[r²SCAN + spin-orbit coupling] TaCoRh2 (P4/mmm): Rh orbital magnetic moment (spin quantization axis along c) = 0.009 μB, Ta orbital magnetic moment (spin quantization axis along a) = -0.012 μB, Rh orbital magnetic moment (spin quantization axis along a) = 0.006 μB
[r²SCAN] O0.6667Zr0.3333 glass, Pt_i center, mean value for the sites sampled (remark: the same calculation in HSE06 failed its lab check; a learned potential made the glass): charge-state transition level (3+/2+) referenced to the VBM = 0.42 eV, charge-state transition level (2+/+) referenced to the VBM = 2.40 eV, charge-state transition level (+/0) referenced to the VBM = 1.59 eV, charge-state transition level (0/-) referenced to the VBM = 3.65 eV
[HSE06 + spin-orbit coupling] ReP3 (Pnma): thermopower of the undoped material at 300 K assuming DOS-proportional scattering = 257 uV/K, thermopower of the undoped material at 600 K assuming DOS-proportional scattering = 116 uV/K, thermopower of the undoped material at 900 K assuming DOS-proportional scattering = 80 uV/K
[r²SCAN] YScIr2 (P4/mmm), iridium-193 Mössbauer spectra: quadrupolar splitting for Ir = 1.14 mm/s, Ir-site V_zz = 7.38 ×10²¹ V/m², iridium electric field gradient (EFG) asymmetry parameter = 0.00
[r²SCAN] BiMnSe2Br (Pnma): Weiss temperature θ_W = -103 K
[GW (G0W0 from HSE06)] Cd3ZnO4 (Pmn2_1): calculated electronic band gap = 2.1 eV; vs measured: Cd3ZnO4 (alloy, Fm-3m): optical gap = 2.8 eV
[r²SCAN+rVV10] YIr2 (111) with a LiPd (10-11) overlayer (remark: the work of separation missed its lab check): contact potential difference Φ(film) − Φ(substrate) = -0.27 eV
[r²SCAN] Y4IrGe3 (Pmm2), iridium-193 Mössbauer spectra: quadrupolar splitting for Ir = 3.54 mm/s, Ir-site V_zz = 20.8 ×10²¹ V/m², iridium electric field gradient (EFG) asymmetry parameter = 0.80
[r²SCAN] NiVTe (P-3m1): Weiss temperature θ_W = -415 K
[r²SCAN] CaIrGa2Al2 (Pmma): Ir-site V_zz = -1.22 ×10²¹ V/m², iridium electric field gradient (EFG) asymmetry parameter = 0.98
[r²SCAN with HSE06 band edges] CaZrV2O8 (I-4m2), V on Zr's site: no-phonon line energy for electron trapping by the defect in charge state +1 = 2.22 eV, relaxation energy E_rel (electron capture, initial charge +1) = 0.82 eV, avg. phonon energy (e⁻ capture at q = +1) = 83 meV, classical electron capture barrier for charge state +1 = 0.60 eV, peak photon energy emitted if electron capture by the +1 charge state is radiative = 1.41 eV, FWHM at 300 K of the luminescence from electron capture by a centre of charge +1 = 0.64 eV
[r²SCAN+rVV10 with HSE06 band edges] ZnTe (110)/rhombohedral GeTe (11-20) stack (remark: this method missed its lab check): valence-band edge of the film above that of the substrate = -0.69 eV
[r²SCAN + spin-orbit coupling] AgCu3In4Te8 (P1), electrons (remark: The undoped crystal's own electrons and holes change the coefficient by 10 μV/K or more up to 10¹⁸ per cm³ at 600 K and up to 10¹⁸ at 900 K, and the second set's often at heavier doping and lower temperature too. Those values hang on the gap, and on giving electrons and holes the same relaxation time. r2SCAN usually makes a gap too narrow. HSE06 gives these bands a gap of 0.75 eV): maximum power factor divided by relaxation time at 300 K = 4.2 ×10¹⁰ W/(m K² s), maximum power factor divided by relaxation time at 600 K = 17 ×10¹⁰ W/(m K² s), maximum power factor divided by relaxation time at 900 K = 31 ×10¹⁰ W/(m K² s)
[r²SCAN with HSE06 band edges] magnesium chromate (MgCrO4) (Cmcm), V_O center, site (0, 0.25, 0.04), multiplicity 8, Wyckoff letter f (remark: further charges may be stable): charge-state transition level (+/0) referenced to the VBM = 2.49 eV, charge-state transition level (+/0) under the CBM = 1.30 eV
[G0W0 and the Wannier-Mott model, for the lowest exciton, which may be dark or indirect] Ag2GeS3 (Cmc21), on the r2SCAN structure (remark: estimated for the indirect exciton, with the direct one at 1.96 eV, and with the binding by the Wannier–Mott model): calculated optical band gap = 1.86 eV; vs measured: band gap = 2.04 eV (powder, UV-vis diffuse reflectance)
[r²SCAN+rVV10] Ag2Au3S3 (C2): Ag-site V_zz = -6.67 ×10²¹ V/m²
[r²SCAN + spin-orbit coupling] CeFe9Si4 (I4/mcm): magnetocrystalline anisotropy constant = 0.52 MJ/m³, magnetic anisotropy energy (MAE) = 0.060 meV per magnetic atom, anisotropy field B_a = 1.0 T, κ (magnetic hardness) = 0.64, BH_max limit = 321 kJ/m³
[r²SCAN0] BaV6O11 (P6_3/mmc): formation energy per atom = -3.1 eV per atom
[r²SCAN+rVV10] BaSrRu2Si2 (P4mm): worst-axis ρ_0λ = 92.9 ×10⁻¹⁶ Ω m², current spin polarisation P = 34 %
[r²SCAN] VPdAu (I4mm): vanadium electric field gradient (EFG) asymmetry parameter = 0.76
[r²SCAN] Sc5Si3 deposited on F-terminated diamond (111): interface energy = -5.12 J m-2
[r²SCAN] SrIr3Cu2 (P6/mmm), 193Ir Mössbauer spectrum: quadrupolar splitting for Ir = -3.26 mm/s, Ir-site V_zz = -21.0 ×10²¹ V/m², iridium electric field gradient (EFG) asymmetry parameter = 0.22
[r²SCAN+rVV10] AgBiAuSe3 (P2_1/m), gold-197 Mössbauer spectra: quadrupolar splitting for Au = -3.27 mm/s, Au-site V_zz = -28.3 ×10²¹ V/m², gold electric field gradient (EFG) asymmetry parameter = 0.75
[G0W0 from PBE] Rb2Cu2TiS4 (P42/mcm), on the r2SCAN structure: calculated electronic band gap = 3.1 eV; vs measured: band gap = 2.19 eV (optical absorption)
[r²SCAN+rVV10 and r²SCAN] Ba5Ga4Se10 (Fmm2): m_pol (holes) = 6.0 m₀
[r²SCAN + spin-orbit coupling] Fe5Al (Cmmm): magnetocrystalline anisotropy constant = 0.39 MJ/m³, magnetic anisotropy energy (MAE) = 0.035 meV per magnetic atom, anisotropy field B_a = 0.47 T, κ (magnetic hardness) = 0.34, BH_max limit = 602 kJ/m³
[r²SCAN] Y2Pt3AuAl4 (P-4m2): Au-site V_zz = 2.86 ×10²¹ V/m², gold electric field gradient (EFG) asymmetry parameter = 0.00, Au quadrupolar coupling magnitude = 37.8 MHz, position of the highest-frequency peak in the gold NQR spectrum = 18.9 MHz
[r²SCAN with HSE06 band edges] Sr6ZrO8 (Fm-3m), vanadium replacing zirconium: ZPL energy for hole capture by the 0 charge state = 2.91 eV, reorganization energy for hole capture by the q = 0 defect = 1.02 eV, average phonon energy ⟨ħω⟩ for hole trapping at a defect of charge 0 = 57 meV, lower limit of the Huang-Rhys parameter for hole capture at q = 0 = 17.8, classical activation barrier to radiationless hole capture at a centre of charge 0 = 0.87 eV, emission maximum assuming radiative hole capture by a center of charge 0 = 1.89 eV
[HSE06 + spin-orbit coupling] Au3NbTe4 (P-43m), conduction electrons: Seebeck coefficient S at T = 300 K and doping concentration 1e+18 cm⁻³ = -732 uV/K, Seebeck coefficient S at T = 300 K and doping concentration 1e+19 cm⁻³ = -534 uV/K, Seebeck coefficient S at T = 300 K and doping concentration 1e+20 cm⁻³ = -338 uV/K, Seebeck coefficient S at T = 300 K and doping concentration 1e+21 cm⁻³ = -156 uV/K
[r²SCAN + spin-orbit coupling] LaHf2Co9 (R-3m): La orbital magnetic moment (spin quantization axis along c) = -0.019 μB, Hf orbital magnetic moment (spin quantization axis along c) = -0.045 μB, La orbital magnetic moment (spin quantization axis along a) = -0.019 μB, Hf orbital magnetic moment (spin quantization axis along a) = -0.041 μB
[HSE06] LiBaUTe3 (Cmcm): calculated smallest direct gap = 0.51 eV
[r²SCAN+rVV10] IrBrCl3 (Cc): Ir-site V_zz = -13.5 ×10²¹ V/m², iridium electric field gradient (EFG) asymmetry parameter = 0.31, Ir quadrupolar coupling magnitude = 266 MHz, position of the highest-frequency peak in the iridium NQR spectrum = 135 MHz